[r2SCAN meta-GGA] ScNbO4(010) slab (C2/c), 10.5 Å thin film (remark: doubtful: the cells may differ in a second way, such as a distortion that only some of them made, so their differences needn't come from the stated change): calculated lowest direct band-gap energy E_dir = 3.845 eV; vs lab value: bulk ScNbO4 (monoclinic wolframite-type, P2/c): band gap 4.8 eV (powder, UV-vis diffuse reflectance)
[HSE06 hybrid DFT] Li4ZnN2 (R-3m): calculated lowest direct band-gap energy E_dir = 3.110 eV
[HSE06 hybrid DFT] Cd2ZnSSe2(110) slab (Cmc2_1), 18.6 Å thin film: calculated lowest direct band-gap energy E_dir = 1.733 eV
[HSE06+D3] Sn2TeS6 (P-31m), nanosheet, 1-layer: calculated lowest direct band-gap energy E_dir = 2.431 eV
[GW (G0W0@r2SCAN)] ZnInNO (Pmc2_1): calculated lowest direct band-gap energy E_dir = 0.719 eV
[HSE06 hybrid DFT] BaMg2O3(100) slab (Immm), 7.1 Å thin film: calculated lowest direct band-gap energy E_dir = 3.961 eV
[HISS] Hg2InSe(110) slab (C2/m), 3.9 Å thin film: calculated lowest direct band-gap energy E_dir = 1.284 eV
[r2SCAN meta-GGA] Ba2Se3(001) slab (P-1), 6.5 Å thin film: calculated lowest direct band-gap energy E_dir = 2.200 eV
[DFT (PBEsol)] Cs2CeCl6(111) slab (Fm-3m), 6.1 Å thin film: calculated lowest direct band-gap energy E_dir = 1.910 eV
[HSE06 hybrid DFT] Y5SbBi4(100) slab (Immm), 4.4 Å thin film: calculated lowest direct band-gap energy E_dir = 1.043 eV
[HISS+SOC] Fr2NiCl6(110) slab (Fm-3m), 3.6 Å thin film: calculated lowest direct band-gap energy E_dir = 2.813 eV
[HSE06 hybrid DFT] CsAsF4 (C2), (100) surface, 7.6 Å film: calculated lowest direct band-gap energy E_dir = 6.400 eV
[HISS+SOC] LaPSe(110) slab (Pnma), 10.3 Å thin film: calculated lowest direct band-gap energy E_dir = 1.304 eV
[HSE06 hybrid DFT] K2SnBr4(110) slab (C2/m), 8.1 Å thin film: calculated lowest direct band-gap energy E_dir = 3.919 eV
[HISS] BaPdO3 (C2/m): calculated lowest direct band-gap energy E_dir = 4.325 eV
[HSE06 hybrid DFT] Hg2SeTe (P-4m2), (100) surface, 6.7 Å film: calculated lowest direct band-gap energy E_dir = 1.224 eV